{"formula": "In3Al3As2Sb4", "sg": "P3m1, No. 156", "xc": "DFT-r2SCAN", "ΔE_f [eV atom⁻¹]": -0.29}
{"formula": "Sc6GaN7", "sg": "R-3, No. 148", "xc": "DFT-r2SCAN", "ΔE_f [eV atom⁻¹]": -1.88}
{"formula": "NbFePtPd", "sg": "I-4m2, No. 119", "xc": "DFT-PBEsol", "lowest q = 0 optical phonon frequency ν_opt (minus sign if imaginary) [cm^-1]": 144.0}
{"formula": "Ag2B", "sg": "Pnnm, No. 58", "xc": "DFT-HSE06", "remark": "doubtful: it relaxed to a cell whose proportions differ from the given one's by over 8%", "average volume per atom [A^3/atom]": 15.7}
{"formula": "TiNbRu4Rh2Al4", "sg": "C2/m", "xc": "vdW-DF-cx", "mean density of states in a window of roughly ±0.4 eV centred on E_F [states/eV per atom]": 0.310}
{"formula": "GaAlAsBi", "sg": "R3m, No. 160", "case": "same cell size and shape as GaAlAsSb", "xc": "HISS+SOC", "remark": "doubtful: the k-points may have missed a band edge, or a crossing of bands", "calculated bandgap energy [eV]": 0.39}
{"formula": "ScHfC2", "sg": "P63/mmc", "xc": "DFT-HSE06", "ΔE_f [eV atom⁻¹]": -0.61}
{"formula": "Cu2Al3", "sg": "P-3m1, No. 164", "xc": "DFT-PBEsol", "lowest q = 0 optical phonon frequency ν_opt (minus sign if imaginary) [cm^-1]": 126.1}
{"formula": "Ca2InCuP2", "sg": "P-6m2, No. 187", "xc": "DFT (LDA)", "average volume per atom [A^3/atom]": 20.1}
{"formula": "Zr3Al3Si2C4", "sg": "P-3m1, No. 164", "case": "same cell size and shape as Ti3Al3Si2C4", "xc": "DFT-r2SCAN", "mean density of states in a window of roughly ±0.4 eV centred on E_F [states/eV per atom]": 0.244}
{"formula": "KRhSe2", "sg": "R3m, No. 160", "xc": "rev-vdW-DF2", "ΔE_f [eV atom⁻¹]": -0.68}
{"formula": "CaCo2O6", "sg": "P-31m, No. 162", "case": "under uniaxial strain of +2.25% in the [11-20] direction, other dimensions fixed", "xc": "DFT-r2SCAN", "calculated bandgap energy [eV]": 0.00}
{"formula": "TaNiAl2", "sg": "P4/mmm, No. 123", "xc": "HISS", "average volume per atom [A^3/atom]": 14.0}
{"formula": "Zn3Cd2HgTe6", "sg": "P3m1, No. 156", "xc": "PET-MAD-S 1.6 (machine-learned potential)", "ΔE_f [eV atom⁻¹]": -0.51}
{"formula": "ScPtCuIn", "sg": "F-43m, No. 216", "case": "same cell size and shape as ScPtPdIn", "xc": "DFT-PBEsol", "mean density of states in a window of roughly ±0.2 eV centred on E_F [states/eV per atom]": 0.522, "mean carrier speed at the Fermi energy [10⁵ m/s]": 5.633, "intraband plasma frequency ω_p (isotropic average) [eV]": 5.159, "orientation-averaged ρλ product [10⁻¹⁶ Ω m²]": 11.09}
{"formula": "YAlF6", "sg": "Fm-3m, No. 225", "xc": "DFT-HSE06", "theoretical density [g cm⁻³]": 3.035, "average nearest-neighbor distance [Å]": 1.852, "length of lattice vector a [Å]": 7.953, "mean distance between the aluminum site and the 6 closest atoms [Å]": 1.807}
{"formula": "Cd2Zn3Se4Te", "sg": "R3m, No. 160", "xc": "DFT-PBEsol", "ΔE_f [eV atom⁻¹]": -0.54}
{"formula": "InAl4As2Sb3", "sg": "Cm, No. 8", "xc": "DFT-r2SCAN", "average volume per atom [A^3/atom]": 27.6}
{"formula": "ZrZnGa2", "sg": "P4/mmm, No. 123", "xc": "DFT-HSE06", "θ_D from elastic constants [K]": 406.9}
{"formula": "KLaSi2O6", "sg": "Fm-3m", "xc": "BEEF-vdW", "lowest q = 0 optical phonon frequency ν_opt (minus sign if imaginary) [cm^-1]": 180.5}
{"formula": "BaPdO3", "sg": "R-3, No. 148", "xc": "DFT-HSE06", "electron effective mass [m₀]": 2.25}
{"formula": "MgNi2Cu3", "sg": "P6/mmm, No. 191", "xc": "DFT-PBEsol", "average volume per atom [A^3/atom]": 12.9}
{"formula": "Rb2CaZnF6", "sg": "Fm-3m", "xc": "DD-r2SCANH+SOC", "calculated bandgap energy [eV]": 11.54}
{"formula": "AlGaAs2O8", "sg": "I-4m2, No. 119", "xc": "DFT (LDA)", "electron effective mass [m₀]": 0.28}
{"formula": "Cd4SSeTe2", "sg": "Cm", "xc": "DFT-r2SCAN", "remark": "without LO-TO splitting", "ω_max(Γ) [cm^-1]": 258}
{"formula": "BaCd5", "sg": "P6/mmm, No. 191", "case": "same cell size and shape as BaAg5", "xc": "r2SCAN+SOC", "calculated bandgap energy [eV]": 0.00}
{"formula": "rocksalt cadmium selenide", "case": "+2% (001) biaxial strain", "xc": "DFT-HSE06", "E(ε) − E(0) [meV atom⁻¹]": 6.674, "mean in-plane stress σ_∥ (positive = tensile) [GPa]": 2.202}
{"formula": "Mn3ZnC", "sg": "Pm-3m, No. 221", "case": "+2.4% (110) biaxial strain", "xc": "DFT-r2SCAN", "lowest q = 0 optical phonon frequency ν_opt (minus sign if imaginary) [cm^-1]": 134.5}
{"formula": "Mo2RhNi", "sg": "Pmmm, No. 47", "xc": "r2SCAN+rVV10", "mean density of states in a window of roughly ±0.2 eV centred on E_F [states/eV per atom]": 0.751, "mean carrier speed at the Fermi energy [10⁵ m/s]": 3.622}
{"formula": "Co10SiGe", "sg": "C2/m", "xc": "DFT-r2SCAN", "average volume per atom [A^3/atom]": 11.1}
{"formula": "scandium vanadate", "sg": "Cmcm, No. 63", "xc": "DFT-r2SCAN", "remark": "without LO-TO splitting", "ω_max(Γ) [cm^-1]": 954, "experiment": "ScVO4 (I41/a): highest zone-centre phonon = 826.1 cm⁻¹ (powder, Raman)"}
{"formula": "CsKHgF6", "sg": "P3m1", "xc": "DFT-PBEsol", "remark": "doubtful: the average over energy may be far from the value at the Fermi level itself, and can even change the other way", "mean density of states in a window of roughly ±0.2 eV centred on E_F [states/eV per atom]": 0.984}